Computed values

Within HSE, a S$_{O}$ center (4-fold site) in orthorhombic calcium metagermanate perovskite (1/24 substitution) is found to have an a of 5.289 Å, a unit-cell edge length b of 7.670 Å, a lattice parameter c of 5.282 Å, a mean distance between the dopant and its 2 nearest neighbours of 2.197 Å and a relative change in volume per atom of 3.749 %. Within AM05, the (100) surface of AlTiTaO6 (P42nm) (4.6 Å film) (remark: doubtful: it includes the strain energy of another functional's geometry) is found to have an E$_{surf}$ of 1.1 J m⁻². Within HSE, a (11$\bar{2}$0)-oriented surface of rhombohedral Ti$_2$TaNbC$_3$ (#160) (t$_{film}$ = 4.6 Å) (remark: doubtful: it includes the strain energy of another functional's geometry) is found to have an E$_{surf}$ of 3.4 J m⁻². Bi4Sb2Se4Te5 (Cm) was studied in r2SCAN+D3(BJ), where its effective mass of electrons equals 0.17 m_e. Within vdW-DF, Bi substituting for V (9-fold site) in SrV3O7 (Pmmn) (1 in 12) is found to have a net magnetic moment of the simulation cell (spin only) of 10 μB and a largest atomic spin magnetic moment of 0.979 μB. Within GGA-PBEsol, the (0001) surface of Ni3Sn-type La3Al (P63/mmc) (13.4 Å film) is found to have an E$_{surf}$ of 0.9 J m⁻². Within SevenNet-0 (machine-learned potential), a Lu$_{Sc}$ center in trigonal Ba$_3$Sc$_2$ZrO$_9$ (#164) (1/4 substitution) is found to have a substitution energy E$_{sub}$ of -0.1 eV. A (1 0 0)-oriented surface of tetragonal BeCd$_3$S$_4$ (#121) (t$_{film}$ = 5.6 Å) was studied in HSE, where its calculated min. direct gap equals 1.345 eV. rhombohedral Hf$_2$Ta$_2$C$_3$ (#160) was studied in GGA-PBEsol, where its density of states N(E) averaged over approximately E$_F$ ± 0.2 eV equals 0.360 states/eV per atom. Zr6MoRh (I4/mmm) was studied in r²SCAN, where its a equals 4.688 Å, its lattice parameter c equals 14.94 Å, its density ρ equals 7.549 g/cc, its mean nearest-neighbor separation equals 2.910 Å and its minimum nearest-neighbour distance equals 2.849 Å. Within LDA, a V$_{Cd}^{0}$ center (next to 1 S and 3 Te) in rhombohedral ordered Mg$_{0.25}$Cd$_{0.75}$S$_{0.25}$Te$_{0.75}$ (#160) (periodic cell with 32 atoms) (remark: doubtful) is found to have a net magnetic moment of the simulation cell (spin only) of 0.116 μB and a largest atomic spin magnetic moment of 0.018 μB. trigonal CrAlF$_6$ (#163) was studied in HSE, where its calculated widest band gap in the vicinity of the Fermi level equals 5.594 eV, its calculated energy gap between occupied and unoccupied states equals 5.594 eV and its largest atomic spin magnetic moment equals 2.593 μB. Within PET-OMat-S (machine-learned potential), monoclinic MgCd$_3$Zn$_2$Te$_5$S (#8) is found to have a v$_t$ (polycrystal) of 1.738 km/s and an elastic Debye temperature θ$_D$ of 182.9 K. Within r²SCAN, a (10$\bar{1}$0)-oriented surface of rhombohedral Sc$_3$Rh$_4$Cu (#166) (t$_{film}$ = 3.8 Å) is found to have a work function Φ of 3.7 eV. Within r²SCAN, cubic Ca$_6$Sn$_2$NF (#225) is found to have a strong optical absorption onset E$_{onset}$ at 10 μm⁻¹ of 1.188 eV, a reflectance (589 nm) of 36.75 %, a RI at 589 nm of 3.511, an extinction coefficient at 589 nm of 1.362, a RI at 193 nm of 0.886 and an extinction coefficient at 193 nm of 1.691. Sr2Ag2In (C2/c) was studied in PET-MAD-S 1.6 (machine-learned potential), where its cell volume per atom equals 28 A^3/atom. The (010) surface of AgAl3 (Pmmn) (6.0 Å film) was studied in optB88-vdW (remark: doubtful: it includes the strain energy of another functional's geometry), where its E$_{surf}$ equals 1.1 J m⁻². A C$_{i}^{0}$ center in tetragonal Ca$_8$As$_5$Se (#82) (pure-element reservoirs, 28-atom supercell) was studied in GGA-PBEsol, where its defect formation enthalpy ΔH$_f$ equals 2.4 eV. Within PET-MAD-S 1.6 (machine-learned potential), tetragonal CaRhN (#123) is found to have a polycrystalline shear modulus in the Voigt-Reuss-Hill approximation of 40.98 GPa, an E$_{Hill}$ of 108.9 GPa, a C$_{11}$ of 84.25 GPa, a C$_{12}$ of 73.43 GPa, a C$_{13}$ of 68.40 GPa and a C$_{33}$ of 617.7 GPa. A (1 1 0)-oriented surface of orthorhombic HfSnS$_3$Se (#44) (t$_{film}$ = 15.6 Å) was studied in r2SCAN+SOC, where its IP equals 6.3 eV. The (100) surface of CaTaIr (P4/nmm) (11.1 Å film) was studied in r²SCAN, where its work function Φ equals 3.6 eV. A v$_{Ga}^{0}$ center in rhombohedral VMnCo$_4$Ga$_2$ (#166) (periodic cell with 32 atoms) was studied in r²SCAN (remark: doubtful), where its density of states N(E) averaged over approximately E$_F$ ± 0.4 eV equals 0.593 states/eV per atom, its spin polarization ratio near the Fermi energy equals 18.67 %, its net magnetic moment of the simulation cell (spin only) equals 21.95 μB and its largest atomic spin magnetic moment equals 3.359 μB. A V$_{C}^{0}$ center (site 1 of 2) in monoclinic Zr$_5$C$_4$N (#12) (periodic cell with 30 atoms) was studied in HSE, where its density of states N(E) averaged over approximately E$_F$ ± 0.4 eV equals 0.193 states/eV per atom. Within rev-vdW-DF2, a (1 0 0)-oriented surface of tetragonal YPtZnAl$_2$ (#107) (t$_{film}$ = 12.2 Å) is found to have a density of states N(E) averaged over approximately E$_F$ ± 0.2 eV of 0.682 states/eV per atom. A (0 1 0)-oriented surface of orthorhombic CsNa$_2$H$_2$F (#71) (t$_{film}$ = 9.2 Å) was studied in HSE, where its film thickness measured between the outermost atomic centers equals 7.196 Å and its minimum nearest-neighbour distance equals 2.168 Å. Within GGA-PBEsol, an Ir$_{Sc}^{0}$ center in cubic ScFeIrRh (#216) (periodic cell with 32 atoms) is found to have a density of states N(E) averaged over approximately E$_F$ ± 0.4 eV of 0.847 states/eV per atom, a spin polarization ratio near the Fermi energy of -45.41 %, a net magnetic moment of the simulation cell (spin only) of 34.61 μB and a largest atomic spin magnetic moment of 3.190 μB. Experiment gives CdTe (F-43m) an electron affinity of 4.28 eV. A (0 1 0)-oriented surface of orthorhombic cadmium(II) telluride (#61) (t$_{film}$ = 9.2 Å) was studied in GGA-PBEsol, where its CBM depth below vacuum equals 3.8 eV. Within r²SCAN, monoclinic Co$_3$NiB$_4$ (#8) is found to have a density of states N(E) averaged over approximately E$_F$ ± 0.4 eV of 0.404 states/eV per atom and a mixing enthalpy with respect to Cmcm CoB and Cmcm NiB of -3.522 meV atom⁻¹. A (1 0 1)-oriented surface of tetragonal Zr$_4$AuGe (#124) (t$_{film}$ = 8.4 Å) was studied in GGA-PBEsol, where its E$_{surf}$ equals 1.8 J m⁻². Fe substituting for B (6-fold site) in alpha-B (R-3m) (1 in 48) was studied in rSCAN, where its net magnetic moment of the simulation cell (spin only) equals 1 μB and its largest atomic spin magnetic moment equals 0.769 μB. Within SCAN+rVV10, triclinic In$_2$Ga$_6$AsSe$_7$ (#1) (pair in the middle configuration) (remark: doubtful: it includes the strain energy of another functional's geometry) is found to have a defect–defect interaction energy (negative if attractive) of -0.089 eV. CrPt3 (P63/mmc) was studied in r²SCAN, where its density of states N(E) averaged over approximately E$_F$ ± 0.4 eV equals 1.240 states/eV per atom, its spin polarization ratio near the Fermi energy equals 46.06 %, its polycrystalline shear modulus in the Voigt-Reuss-Hill approximation equals 70.74 GPa, its E$_{Hill}$ equals 192.0 GPa, its C$_{11}$ equals 394.3 GPa and its C$_{12}$ equals 158.5 GPa.